First-principles data

## Ca2AsPS6 [R3], +0.5% biaxial strain in the (0001) plane
MACE-MPA-0+D3(BJ) (machine-learned potential) results
atomic volume: 23.1 Å3/atom

## Mg6Tl2N [Fm-3m]
optPBE-vdW results
atomic volume: 19.8 Å3/atom

## ordered In$_{0.5}$Al$_{0.5}$BN$_{2}$ [Pmm2, No. 25]
r2SCAN+SOC results
atomic volume: 9.0 Å3/atom

## Pd$_{4}$AuSn [C2/m, No. 12], -1.5% uniaxial strain parallel to [001]
HSEsol results
DOS within ~0.2 eV of E$_{F}$: 0.296 states/eV per atom
strain energy E$_{s}$: 1.237 meV per atom
σ (uniaxial, tension positive): -1.854 GPa

## Sr$_{2}$Mn$_{2}$OTe$_{2}$F$_{2}$ [I4/mmm, No. 139], -1% uniaxial strain parallel to [110]
EV93 results
magnetic moment per atom: 0.00 μ_B/atom

## ordered WS$_{1.5}$Se$_{0.5}$ [P3m1, No. 156]
r2SCAN+D3(BJ) results
ΔH$_{f}$: -0.88 eV per atom

## Bi$_{2}$SeO$_{6}$ [Ccce, No. 68]
DFT (PBEsol) results
static dielectric constant: 36.4

## wolframite-type ScTaO4 [P2/c]
r2SCAN meta-GGA results
mean separation ⟨d⟩ between scandium and its 6 closest neighbors: 2.123 Å

## Ti3MnFe2 [P4/mmm], at 8 GPa
DFT (PBEsol) results
DOS within ~0.2 eV of E$_{F}$: 0.627 states/eV per atom
spin polarization P close to the Fermi level: -18.68 %
max. atomic spin moment m$_{s}$: 0.270 Bohr magnetons

## Co$_{3}$PdC [Pm$\bar{3}$m, No. 221]
HISS results
DOS within ~0.2 eV of E$_{F}$: 0.301 states/eV per atom
spin polarization P close to the Fermi level: -57.23 %
max. atomic spin moment m$_{s}$: 2.231 Bohr magnetons

## silicon phosphide [R3m, No. 160], external pressure of 2 GPa
HSE06+D3(BJ) results
calculated smallest valence-to-conduction band gap at the same k-point: 2.602 eV
experiment: SiP (Cmc21) at ambient pressure: band gap 1.71 eV

## ordered Cs$_{0.5}$Rb$_{0.5}$InI$_{2}$ [C2, No. 5]
PET-OMat-S (machine-learned potential) results
VRH shear modulus G: 3.57 GPa
polycrystalline Young's modulus (Hill): 9.10 GPa
maximum zone-centre vibrational frequency of the computational cell: 78.67 cm-1
formation energy referenced to the C2/c phases of CsInI$_{2}$ and RbInI$_{2}$: 4.227 meV per atom
ν$_{VRH}$: 0.272
polycrystalline longitudinal sound velocity: 1.728 km/s

## Gd$_{3}$GaC [Pm$\bar{3}$m, No. 221]
optPBE-vdW results
ΔH$_{f}$: -0.48 eV per atom

## InGaAsSb [Pmm2], -4.5% uniaxial strain along [100], other dimensions held
MACE-MPA-0+D3(BJ) (machine-learned potential) results
strain energy E$_{s}$: 15.35 meV per atom
σ (uniaxial, tension positive): -3.942 GPa

## lithium thioindate [P3m1, No. 156]
PET-OMat-S (machine-learned potential) results
ΔH$_{f}$: -0.88 eV per atom

## PZO [P2$_{1}$/m, No. 11], external pressure of 8 GPa
PET-OMat-S (machine-learned potential) results
atomic volume: 13.3 Å3/atom
experiment: PbZrO3 (Pbam) at ambient pressure: volume 14.27 Å³/atom (100 K, diffraction)